When AlIn5P2As3Sb (P1) is calculated with r2SCAN meta-GGA, the formation energy is -0.38 eV per atom.
We ran HSE03 on a nanosheet of NiBr₂ (R3̄m) (layer number N = 1) and found that its largest spin moment on one atom is 1.581 μB.
When the (110) surface plane of 3C-SiC (F4̄3m) (hydrogen-terminated film, 15.5 Å thick) is calculated with HSE06@PBE, the electron affinity is 3.04 eV.
We ran PW91 on the Vac_Mn⁰ defect in Cu3Au-type MnPt₃ (32-atom supercell) and found that its density of states within about 0.4 eV of the Fermi level is 0.888 states/eV per atom, its spin polarisation near the Fermi level is 23.82 %, its net spin moment of the cell is 28.77 μB and its largest spin moment on one atom is 3.861 μB.
When a neutral Al vacancy (next to 6 Al, 4 Pt and 4 Ru) in Ru2Pt2NiAl5 (P4mm) (40-atom cell, from the pure elements) is calculated with r2SCAN meta-GGA (remark: doubtful: it includes the strain energy of another functional's geometry), the formation energy is 3.43 eV.
When the (001) surface plane of W₂MoSi₆ (C222) (slab thickness = 19.8 Å) is calculated with r2SCAN meta-GGA, the work function is 4.15 eV.
We ran DFT (PBE) on Co₂SiO₄ (Fd3̄m) and found that its density of states within about 0.4 eV of the Fermi level is 0.586 states/eV per atom, its spin polarisation near the Fermi level is -98.52 % and its largest spin moment on one atom is 2.531 μB. When Co2SiO4 (olivine, Pnma) is measured, the ordered moment is 3.86 μB (single crystal, for Co, 2.5 K, Co1 site (0,0,0), total moment, single-crystal neutron diffraction).
When ZrTaWMoAl₁₂ (Pmm2) is calculated with DFT (PBEsol), the formation energy is -0.30 eV per atom.
When the (010) surface plane of SnGe₂SeTe₂ (Cm) (slab thickness = 10.4 Å) is calculated with DFT (PBEsol), the surface energy is 0.37 J/m².
We ran DFT-LDA on the (0001) surface of W4Re (R-3m) (9.1 Å film) (remark: doubtful: it includes the strain energy of another functional's geometry) and found that its surface energy is 3.96 J/m².
When the (112̄0) surface plane of ThPb (R3̄m) (slab thickness = 7.0 Å) is calculated with r2SCAN meta-GGA, the density of states within about 0.2 eV of the Fermi level is 0.944 states/eV per atom.
We ran PBE+D3 on S substituting for N (site 7 of 8) in Ge3Si3N8 (Pm) (1 in 16) and found that its calculated widest gap near the Fermi level is 2.411 eV and its calculated gap between filled and empty levels is 0.000 eV.
We ran DFT (PBEsol) on the (010) surface plane of YSc₃InN₅ (Imm2) (slab thickness = 6.9 Å) and found that its electron affinity is 3.14 eV.
We ran PBE+D3(BJ) on the (112̄0) surface plane of Si₂CGe (R3m) (slab thickness = 5.1 Å) and found that its density of states within about 0.2 eV of the Fermi level is 0.293 states/eV per atom.
We ran HSE06@PBE on a neutral C interstitial in wurtzite ZnSe (P63mc) (36-atom cell) (remark: doubtful) and found that its calculated widest gap near the Fermi level is 1.079 eV. When undoped ZnSe (P63mc) is measured, the band gap is 2.79 eV (single crystal, 295 K, photoconductivity maximum).
We ran rSCAN on a neutral Pb vacancy (site 2 of 2) in MgPb3Se4 (R-3m) (32-atom cell) and found that its calculated widest gap near the Fermi level is 0.746 eV and its calculated gap between filled and empty levels is 0.000 eV.
We ran DFT-LDA on RuCoNiAl₃ (P3m1) and found that its density of states within about 0.4 eV of the Fermi level is 0.420 states/eV per atom.
We ran vdW-DF2 on the (110) surface of L10 NiZn (P4/mmm) (7.7 Å film) (remark: doubtful: it includes the strain energy of another functional's geometry) and found that its surface energy is 1.44 J/m².
We ran DFT-LDA on the Vac_Ge⁰ defect (site 1 of 2) in SnGe₂N₄ (P2₁/m) (28-atom supercell) and found that its calculated gap between filled and empty levels is 0.000 eV.
When the (010) surface plane of Ba₂LaTaO₆ (C2/m) (slab thickness = 9.1 Å) is calculated with DFT (PBE), the electron affinity is 2.39 eV.
When Pb₄HfNbTi₂O₁₂ (Amm2) is calculated with r2SCAN meta-GGA, the energy of mixing from Pb2HfTiO6 and Pb2NbTiO6 in the Pmm2 structure is 5.260 meV/atom.
We ran DFT-LDA on marcasite FeTe2 (Pnnm) and found that its density of states within about 0.4 eV of the Fermi level is 0.433 states/eV per atom.
When a (112̄0)-oriented slab of CdHgTe₂ (around 7 Å thick, {110} surface in the parent cubic setting, substitutional S on the outermost Te sites) is calculated with AM05, the calculated smallest direct gap is 0.753 eV.
We ran DFT (PBEsol) on the (110) surface of TaC (F-43m) (10.1 Å film) (remark: doubtful: it includes the strain energy of another functional's geometry) and found that its surface energy is 2.60 J/m². When TaC (phase not stated) is measured, the mean surface energy is 1.29 J/m² (1373 K).
We ran DFT (PBE) on the (100) surface plane of D023 ZrAl₃ (I4/mmm) (slab thickness = 10.0 Å) and found that its mean distance to the nearest neighbour is 2.836 Å, its distance between the film's outermost nuclei is 8.390 Å and its shortest distance between two atoms is 2.798 Å.
When a (001)-oriented slab of RhCo (~8 Å slab cut parallel to the {10-11} planes of the hexagonal parent structure) is calculated with DFT (PBEsol), the density of states within about 0.2 eV of the Fermi level is 1.454 states/eV per atom, the spin polarisation near the Fermi level is -32.41 % and the largest spin moment on one atom is 1.920 μB.
We ran WC on the (112̄0) surface plane of K₂ClI (R3̄m) (slab thickness = 11.4 Å) and found that its calculated band gap is 3.95 eV.
When a nanosheet of MgBrI (P3m1) (layer number N = 1) is calculated with WC, the calculated band gap is 3.51 eV.
When Bi₂Sb₆SeSTe₁₀ (Pm) is calculated with PBE+D3 (remark: doubtful: it includes the strain energy of another functional's geometry), the formation energy is -0.18 eV per atom.
When Sn₂SSe (Pmn2₁) is calculated with DFT (PBE), the formation energy is -0.44 eV per atom.
We ran GFN1-xTB (tight binding) on In₃GaN₄ (Pm) and found that its volume is 16.1 Å³ per atom.
We ran PBE+D3(BJ) on In₂SeS (P6̄m2) and found that its lattice constant a is 3.953 Å and its lattice constant c is 16.57 Å.